Q: What does MACE-MPA-0 (machine-learned potential) give for a 2D sheet of GeBi₂Te₄ (-0.8% in-plane biaxial strain)?
A: The lowest optical-branch frequency at the BZ center (negative for an imaginary mode) is 25.51 1/cm.

Q: What does DFT (PBEsol) give for SiGe₇ in Amm2?
A: The formation energy is 0.1 eV per atom.

Q: What does GFN1-xTB (tight binding) give for SiSn in P-3m1 (remark: without LO-TO splitting)?
A: The maximum zone-center phonon frequency (no LO-TO splitting) is 411 1/cm.

Task: estimate the vdW-DF-C09 result for Ag₅Pb₂O₆ in P3̄1m.
Answer: DOS near EF (about ±0.4 eV) 0.121 states/eV per atom

Q: What does DFT (PBEsol) give for KH₂PO₃Se in Cm (remark: without LO-TO splitting)?
A: The maximum zone-center phonon frequency (no LO-TO splitting) is 2296 1/cm.

Q: What does HSE06 hybrid DFT give for CaLi2ZrS4 in Pc?
A: The calculated E_gap is 2.6 eV.

Task: estimate the DFT (PBEsol) result for KLuS2 in R-3m.
Answer: cell volume per atom 24 Å³/atom
Experimentally, it has a volume of 24.61 Å³/atom (301 K, diffraction).

Q: What does SevenNet-l3i5+D3(BJ) (machine-learned potential) give for MgZn₄O₅ in R3m?
A: The formation energy is -1.7 eV per atom.

Q: What does DFT (PBEsol) give for 24R-SiC in R3m (+1% equibiaxial strain in (0001))?
A: The hole effective mass (harmonic mean over directions) is 0.614 m₀, the strain energy is 3.711 meV per atom and the average of the two in-plane principal stresses (tension taken as positive) is 5.709 GPa.
Experimentally, unstrained SiC (4H, P63mc) has a hole mass of 1 m_e (300 K).

Q: What does r2SCAN+D4 give for La₈Te in P6̄2m?
A: The DOS near EF (about ±0.2 eV) is 1.364 states/eV per atom.

Task: estimate the DFT (PBEsol) result for WTeMoO₉ in P3̄m1 (P3̄m1 atomic arrangement with 100% mixed pairs).
Answer: formation energy -1.7 eV per atom

Task: estimate the DFT (PBEsol) result for RbCsPtI₆ in F4̄3m.
Answer: formation energy -1.0 eV per atom